First-principles data

PBE gives HfGeO$_4$ [P$\bar{4}$m2] (at 4 GPa) (remark: doubtful) an orientationally averaged effective hole mass (harmonic average) of 1.647 mₑ.
r2SCAN gives AgAl$_3$ [Cmmm] a near-Fermi-level density of states (DOS, window half-width ≈ 0.2 eV) of 0.329 states/eV per atom and an average Fermi velocity of 10.82 10⁵ m/s.
PET-OMat-S (machine-learned potential) gives Rb$_2$SrPbBr$_6$ [P2$_1$/c] (remark: without LO-TO splitting) a highest-frequency Γ mode without LO–TO splitting of 140 cm⁻¹.
r2SCAN predicts that a 2D form of CrSBr (+1.2% uniaxial strain in its plane, at right angles to a shortest lattice vector) has an IP of 6.6 eV.
PBE+D3(BJ) gives Sc$_2$CuS$_3$Se [P$\bar{6}$m2] (-0.75% uniaxial strain along [11-20]) a net spin moment of 0.1 Bohr magnetons per atom.
Experimentally, NiO (Fm-3m) has a highest zone-centre phonon of 399 cm⁻¹ (at room temperature, by infrared reflectivity, on a single crystal). MACE-MPA-0 (machine-learned potential) gives NiO [Fm$\bar{3}$m] (at 5 GPa) (remark: without LO-TO splitting) a highest-frequency Γ mode without LO–TO splitting of 293 cm⁻¹.
LDA gives ZnSnN$_2$ [P2$_1$/c] a Hill-averaged shear modulus G$_H$ of 56.37 GPa, a VRH Young's modulus of 150.0 GPa, an energy difference ΔE with respect to the Ima2 phase of -391.9 meV/atom, a ν (Hill average) of 0.330 and a longitudinal sound speed in the polycrystalline material of 5.883 km/s.
r2SCAN gives YScTaNbO8 [P2] (-3.6% uniaxial strain along [001], other dimensions held) an average distance from each atom to its closest neighbor of 1.943 Å, a minimum first-shell distance around O of 1.861 Å and a longest center-to-vertex distance in the O coordination polyhedron of 2.466 Å.
PET-OMat-S (machine-learned potential) gives Ag$_3$CuIn$_8$ [C222] (remark: doubtful: it relaxed to a cell whose proportions differ from the given one's by over 8%) an E$_{form}$ of 0.0 eV/atom.
MACE-MPA-0 (machine-learned potential) gives PbSnSTe [P4/mmm] (at 1.5 GPa) a mean atomic volume of 30 Å^3/atom.
PET-OMat-S+D3(BJ) (machine-learned potential) predicts that MnSe [Pmc2$_1$] (-1% uniaxial strain along [100]) (remark: doubtful) has a strain energy of 0.291 meV/atom and a uniaxial stress σ (positive in tension) of -0.388 GPa.
RPBE predicts that a 2D form of WSSe (+2% biaxial strain in its plane) (remark: doubtful) has an electron affinity χ of 4.5 eV.
LDA gives Mn$_2$Cu$_3$Ni$_3$ [P4mm] a net spin moment of 1.1 Bohr magnetons per atom.
PBEsol gives InAlB2N4 [R3m] (remark: doubtful) a static ε$_r$ of 15.
PBE gives Hf$_3$ZrO$_8$ [Amm2] a calculated direct band gap of 4.498 eV.
PBE predicts that AsSb [R3m] (remark: doubtful) has a near-Fermi-level density of states (DOS, window half-width ≈ 0.2 eV) of 0.048 states/eV per atom.
MACE-MPA-0 (machine-learned potential) gives GeTiO$_4$ [P$\bar{3}$m1] (+2.25% uniaxial strain along [11-20]) a mean atomic volume of 23 Å^3/atom.
PBEsol predicts that Ti$_3$TaSi$_8$ [Cm] (+2.4% uniaxial strain along [010]) has a near-Fermi-level density of states (DOS, window half-width ≈ 0.4 eV) of 0.336 states/eV per atom, a strain energy of 6.605 meV/atom and a uniaxial stress σ (positive in tension) of 6.159 GPa.
r2SCAN+rVV10 gives Na2Cu2WO6 [C2/m] a calculated bandgap of 1.5 eV.
r2SCAN gives Co$_3$Fe [P$\bar{3}$m1] a net spin moment of 2.0 Bohr magnetons per atom.
SCAN gives WGeSi$_2$O$_8$ [Pmmm] a near-Fermi-level density of states (DOS, window half-width ≈ 0.4 eV) of 0.193 states/eV per atom.
Measurements on GaInO3 (β-Ga2O3 type, C2/m) find a band gap of 3.3 eV (approximate). HSE06 gives GaInO$_3$ [R3c] a calculated bandgap of 3.4 eV.
PBEsol predicts that LuYAg$_6$ [R$\bar{3}$m] has an E$_{form}$ of -0.2 eV/atom.
RPBE gives Cu$_2$NiSn [F$\bar{4}$3m] a near-Fermi-level density of states (DOS, window half-width ≈ 0.2 eV) of 0.369 states/eV per atom and an average Fermi velocity of 8.732 10⁵ m/s.
LDA predicts that HfW$_2$TiO$_8$ [Cmmm] has a near-Fermi-level density of states (DOS, window half-width ≈ 0.4 eV) of 0.398 states/eV per atom.
PBEsol gives AgGeF6 [P-1] a mean atomic volume of 13 Å^3/atom.
As measured, NbN (Fm-3m) has a band gap of 0 eV (a metal, no gap). HSEsol predicts that NbN [Fm$\bar{3}$m] has a calculated bandgap of 0.0 eV.
LDA gives RuPtGeSi [P4mm] a near-Fermi-level density of states (DOS, window half-width ≈ 0.2 eV) of 0.406 states/eV per atom and an average Fermi velocity of 4.456 10⁵ m/s.
PBEsol predicts that Pb$_2$GeSn [P3m1] has an E$_{form}$ of 0.3 eV/atom.
PBEsol gives ScTe [F-43m] an E$_{form}$ of -0.7 eV/atom.
PBE+D3(BJ) predicts that InGaSSe [P$\bar{6}$m2] has a calculated direct band gap of 0.605 eV.
MACE-MPA-0 (machine-learned potential) predicts that Co$_4$SnP [P$\bar{6}$m2] (at 8 GPa) has a mean atomic volume of 12 Å^3/atom.